First-principles data

According to r2SCAN, Hf1 Ni2 Pd1 Si4 (Pm) (+2.4% axial strain in the [001] direction) has a mean atomic volume of 13.9 Å³ per atom.
According to r2SCAN, Mn1 Zn12 (Im-3) has a D(E) averaged from about 0.4 eV below to about 0.4 eV above EF of 0.355 states/eV per atom, an electron spin polarization in an energy window around EF of -9.87 % and a highest spin moment of any atom of 3.611 μ_B.
According to PBEsol, In1 Mg2 Y3 (P-3m1) has a mean atomic volume of 26.0 Å³ per atom.
At the PBEsol level, orthorhombic La2CuO4 (+3% axial strain in the [010] direction) shows a mean atomic volume of 13.5 Å³ per atom. As measured, unstrained La2CuO4 (Cmce) has a volume of 13.58 Å³/atom (diffraction).
According to SevenNet-l3i5 (machine-learned potential), O12 Sm6 Ta1 (R-3) has a mean atomic volume of 14.9 Å³ per atom.
At the EAM (force field) level, Ag3Cu4 (I4/mmm) (-2% biaxial strain in the (001) plane) (remark: doubtful: it relaxed to a cell whose proportions differ from the given one's by over 8%) shows a mean atomic volume of 14.0 Å³ per atom.
At the LDA level, Fe5 Ir1 (Cmmm) shows a net magnetic moment μ of 2.12 Bohr magnetons per atom.
According to rev-vdW-DF2, Bi1 Sb2 Te4 (R-3m) has an E_f of -0.10 eV atom⁻¹.
At the r2SCAN level, Co4 W1 (I4/m) shows a polycrystalline transverse sound velocity of 2.949 km s⁻¹ and a Debye temperature from elastic constants of 434.4 K.
According to MACE-MPA-0 (machine-learned potential), N5 Sn4 (C2/m) has a bulk elastic modulus of 125 GPa.
According to HSE06, I1 O6 Pt1 Rb1 (P312) (constrained to the KPtO6I lattice) has a calculated direct band gap of 3.702 eV.
At the HSE06 level, Bi1 Na1 O6 Ru1 Sb1 (R3) shows a highest spin moment of any atom of 0.846 μ_B.
According to r2SCAN, ordered Nb3Al0.5Ga0.5C (Amm2) (biaxially strained by +3% in the (010) plane) has a strain energy of 21.30 meV atom⁻¹ and an average in-plane stress (tensile positive) of 7.241 GPa.
According to SevenNet-0 (machine-learned potential), Al3 Co1 Rh2 (Cmmm) has a modulus of rigidity (Hill average) of 40.84 GPa, an E_VRH of 113.6 GPa, a polycrystalline Poisson's ratio ν (Hill average) of 0.391, a longitudinal sound speed in the polycrystalline material of 5.567 km s⁻¹, a polycrystalline transverse sound velocity of 2.357 km s⁻¹ and a Debye temperature from elastic constants of 337.3 K.
At the HSE06 level, Au1 O3 Pr1 (R-3c) (constrained to the PrCuO3 lattice) shows a highest spin moment of any atom of 1.888 μ_B.
At the HSE06 level, Mn1 O8 Rh2 W1 (Cmmm) (biaxially strained by -2.4% in the (100) plane) shows a net magnetic moment μ of 0.26 Bohr magnetons per atom.
According to PET-OMAD-S+D3(BJ) (machine-learned potential), BeO (P42/mnm) (+0.5% biaxial strain in the (001) plane) has a mean atomic volume of 7.1 Å³ per atom. Experimentally, unstrained BeO (P42/mnm) has a volume of 6.97 Å³/atom (diffraction).
At the PBEsol level, Cd1 Mn3 Se2 Te2 (R3m) (remark: not the ground state) shows a D(E) averaged from about 0.2 eV below to about 0.2 eV above EF of 0.381 states/eV per atom, an electron spin polarization in an energy window around EF of -64.68 % and a highest spin moment of any atom of 4.359 μ_B.
At the PET-OMat-S (machine-learned potential) level, Ti2CoAl3 (P63/mmc) shows a mean atomic volume of 14.9 Å³ per atom.
At the r2SCAN level, Ge2 Ni2 Np1 (P4/mmm) (+1.5% axial strain in the [001] direction) shows a net magnetic moment μ of 0.06 Bohr magnetons per atom.
According to HSE06, beta-Li3TaO4 (C2/c) (-1% uniaxial strain along [001]) has a distance from oxygen to the furthest atom in its first coordination sphere of 2.208 angstrom and an average lateral strain of 0.304 %.
At the HSE06@PBE level, O3 S1 Sr1 (P21/m) shows a calculated direct band gap of 5.974 eV.
At the PBEsol level, HfCr4Al3 (P4/mmm) shows a stiffness matrix element C11 of 216.0 GPa, a stiffness matrix element C12 of 100.2 GPa, a stiffness matrix element C13 of 93.56 GPa, a stiffness matrix element C33 of 209.7 GPa, a stiffness matrix element C44 of 115.0 GPa and a polycrystalline Poisson's ratio ν (Hill average) of 0.234.
At the SevenNet-l3i5 (machine-learned potential) level, Lu4 N1 O3 (Pm-3m) shows a longitudinal sound speed in the polycrystalline material of 5.043 km s⁻¹, a polycrystalline transverse sound velocity of 2.503 km s⁻¹ and a Debye temperature from elastic constants of 357.8 K.
According to PBEsol, ordered TiMo0.5W0.5Ag3Al3 (Fmmm) has a distance from aluminum to the furthest atom in its first coordination sphere of 2.910 angstrom.
According to LDA, Al2 In1 Mn1 (I4/mmm) has a MAE per unit volume (positive for easy-axis anisotropy) of 0.970 MJ/m³, a μ_orb of the most magnetic element of 0.038 μ_B, a polycrystalline Poisson's ratio ν (Hill average) of 0.319, a longitudinal sound speed in the polycrystalline material of 5.313 km s⁻¹, a polycrystalline transverse sound velocity of 2.740 km s⁻¹ and a Debye temperature from elastic constants of 370.0 K.
According to SevenNet-l3i5 (machine-learned potential), Fe1 V6 W1 (Amm2) (biaxially strained by -0.5% in the (001) plane) has a strain energy of 0.489 meV atom⁻¹ and an average in-plane stress (tensile positive) of -1.165 GPa.
According to PBEsol, As1 Bi1 Sb2 Sc4 (P2/m) has a calculated band gap Eg of 0.00 eV.
At the r2SCAN level, ordered Hf0.5Zr1.5MoSi2 (Amm2) (biaxially strained by -2% in the (001) plane) (remark: doubtful: the average over energy may be far from the value at the Fermi level itself, and can even change the other way) shows a D(E) averaged from about 0.2 eV below to about 0.2 eV above EF of 0.313 states/eV per atom.
At the r2SCAN level, Nb3 P2 (P4/mbm) shows a mean atomic volume of 15.5 Å³ per atom.
According to PBEsol, IrRu5 (Cmmm) (-1% biaxial strain in the (001) plane) has a D(E) averaged from about 0.2 eV below to about 0.2 eV above EF of 0.959 states/eV per atom, a strain energy of 5.650 meV atom⁻¹ and an average in-plane stress (tensile positive) of -6.333 GPa.
At the LDA level, Hf1 S1 Se1 (P63mc) (+1.5% axial strain in the [1-100] direction) shows a mean atomic volume of 22.6 Å³ per atom.